DFT results

We ran DFT (PBEsol) on neutral titanium on the hafnium site (Ti_Hf) in ordered Hf0.25Zr0.5Ti0.25N in P2/m (calculated in a cell of 32 atoms) and found that its density of electronic states g(E) within roughly 0.4 eV on either side of the Fermi level is 0.372 states/eV per atom.
We ran DFT (PBE) on a (11-20) slab of MgSnN2 (magnesium tin nitride) in P3m1 (thickness t = 5.2 Å) and found that its ionisation energy is 5.10 eV.
We ran PBE+D3(BJ) on an antimony-on-germanium substitution (Sb_Ge) (next to 1 Ge and 3 Sn) in ordered Sn0.25Ge0.75 in P3m1 (1 out of 27) and found that its ΔE_sub is 0.49 eV.
We ran rev-vdW-DF2 on a freestanding sheet of PbBr2 (lead bromide) in P-3m1 (3L) and found that its computed energy band gap is 2.49 eV. When bulk PbBr2 (Pnma) is measured, the optical gap is 3.93 eV (8 K, two-photon excitation spectroscopy).